First-principles data

With PBEsol, we obtain for Ga<sub>2</sub>Zn<sub>6</sub>Ca<sub>3</sub>Sr [R3m] (remark: without LO-TO splitting) a highest zone-center phonon frequency of 197 cm-1.
Calculations on CuLu<sub>2</sub>La [P4mm] with r2SCAN+SOC yield a formation energy of 0.0 eV/atom.
With optB88-vdW, we obtain for GaIn<sub>3</sub>TeSe<sub>2</sub>S [Pm] a mean electron effective mass of 0.30 m_e.
With HSE06, we obtain for Sr2AlTaO6 [R-3] (on the lattice of Ca2AlTaO6) a computed band gap of 5.4 eV.
With GFN1-xTB (tight binding), we obtain for ordered BeSe<sub>0.25</sub>Te<sub>0.75</sub> [P-4m2] (under 2 GPa pressure) (remark: without LO-TO splitting) a highest zone-center phonon frequency of 684 cm-1.
Calculations on VNbB<sub>4</sub> [Pmmm] (SL with (m, n) = (1, 1)) with mBEEF yield a formation energy of -0.7 eV/atom.
With r2SCAN, we obtain for Nb<sub>2</sub>Zr<sub>3</sub>MoN<sub>6</sub> [P-6m2] (with the lattice vectors of HfZr<sub>3</sub>Nb<sub>2</sub>N<sub>6</sub>) a density of states within about 0.4 eV of the Fermi level of 0.476 states/eV per atom.
Calculations on Au<sub>3</sub>LaGe [Cm] with PET-OMat-S (machine-learned potential) yield a shear modulus (Hill average) of 16.51 GPa, a Young's modulus (Hill average) of 46.55 GPa, a Poisson's ratio (Hill average) of 0.410, a longitudinal speed of sound in a polycrystal of 2.984 km/s, a transverse speed of sound in a polycrystal of 1.166 km/s and an elastic Debye temperature of 140.5 K.
Calculations on InHg<sub>2</sub>AgS<sub>4</sub> [I-42m] with HSE06 yield a computed band gap of 0.9 eV.
Calculations on Zr<sub>2</sub>TiMgC [P4/mmm] with PBEsol yield a formation energy of -0.4 eV/atom.
With PBEsol, we obtain for Zr<sub>2</sub>Ta<sub>3</sub>CN<sub>4</sub> [P3m1] a density of states within about 0.2 eV of the Fermi level of 0.520 states/eV per atom, a shear modulus (Hill average) of 176.5 GPa, a Young's modulus (Hill average) of 440.9 GPa, an elastic constant C11 of 543.4 GPa, an elastic constant C12 of 175.9 GPa and an elastic constant C13 of 115.3 GPa.
Calculations on ordered Ta<sub>0.5</sub>Nb<sub>1.5</sub>Ru [Amm2] with PBEsol yield a longitudinal speed of sound in a polycrystal of 5.359 km/s, a transverse speed of sound in a polycrystal of 2.409 km/s and an elastic Debye temperature of 319.7 K.
With HSE06, we obtain for AlZr<sub>2</sub>N<sub>3</sub> [Immm] a formation energy of -1.5 eV/atom.
With HSE06, we obtain for titanium diarsenide (TiAs<sub>2</sub>) [P6<sub>4</sub>22] a lowest optical phonon at the zone centre (negative if imaginary) of -25.97 cm⁻¹.
Calculations on Ir<sub>6</sub>RuFe [Cmmm] with HSE06 (remark: not the ground state; doubtful) yield a shear modulus (Hill average) of 215.6 GPa, a Young's modulus (Hill average) of 536.5 GPa, a highest zone-centre vibration of the computed cell of 229.7 cm⁻¹, an energy of mixing from RuIr3 and FeIr3 in the I4/mmm structure of 1.927 meV/atom, a Poisson's ratio (Hill average) of 0.244 and a longitudinal speed of sound in a polycrystal of 5.686 km/s.
With AM05, we obtain for AlB<sub>3</sub>PAs<sub>3</sub> [Pm] a density of states within about 0.2 eV of the Fermi level of 0.056 states/eV per atom.
Calculations on Hg<sub>2</sub>Cd<sub>3</sub>SSe<sub>4</sub> [R3m] with r2SCAN (remark: without LO-TO splitting) yield a highest zone-center phonon frequency of 271 cm-1.
Calculations on Rb4ZnP2 [R-3m] with r2SCAN+SOC yield a hole mass (harmonic mean over directions) of 2.036 m_e.
With HSE06, we obtain for Sn<sub>6</sub>Cu<sub>3</sub>NiCo<sub>2</sub> [R-3] (under 4 GPa pressure) a volume of 17 Å³/atom.
Calculations on trigonal Cu4SSeTe2 [P3m1] (+1% biaxial strain parallel to (10-10)) with PBEsol yield a lowest optical phonon at the zone centre (negative if imaginary) of 33.86 cm⁻¹.
Calculations on PbGeSi2O8 [Immm] with PET-OMat-S (machine-learned potential) yield a bulk modulus of 201 GPa.
With WC, we obtain for GaAlNa<sub>2</sub>S<sub>4</sub> [I-42m] a formation energy of -1.1 eV/atom.
With PET-OMat-S (machine-learned potential), we obtain for NbIrCo [P63/mmc] (+3.6% uniaxial strain along [11-20]) (remark: without LO-TO splitting) a highest zone-center phonon frequency of 230 cm-1.
With MS0, we obtain for AlZnPt<sub>2</sub>Sr [I-4m2] a density of states within about 0.2 eV of the Fermi level of 0.407 states/eV per atom.
Calculations on double perovskite InNaCs<sub>2</sub>Br<sub>6</sub> with M06-HF yield a computed band gap of 8.5 eV.
With r2SCAN+rVV10, we obtain for CuCdCa [P4/nmm] a density of states within about 0.2 eV of the Fermi level of 0.493 states/eV per atom.
With r2SCAN+rVV10, we obtain for NiLa<sub>2</sub>Si<sub>3</sub> [Pmm2] a formation energy of -0.8 eV/atom.
With r2SCAN, we obtain for CdHgBeSe<sub>3</sub> [Imm2] (remark: without LO-TO splitting) a highest zone-center phonon frequency of 467 cm-1.
With r2SCAN, we obtain for silver dicyanamide (AgC<sub>2</sub>N<sub>3</sub>) [Pnma] (+2% (001) biaxial strain) a volume of 15 Å³/atom. When unstrained AgC2N3 (Pnma) is measured, the volume is 14.53 Å³/atom (diffraction).
Calculations on BSi<sub>2</sub>As [I-42d] (+0.75% (001) biaxial strain) with PBE0 yield a computed smallest direct gap of 1.270 eV.
With SevenNet-l3i5 (machine-learned potential), we obtain for ordered Hf<sub>2</sub>Se<sub>0.5</sub>S<sub>0.5</sub> [Amm2] a volume of 20 Å³/atom.
With HSE06+D3(BJ), we obtain for Al<sub>4</sub>O<sub>4</sub>I<sub>3</sub>Br [Cm] a formation energy of -2.1 eV/atom.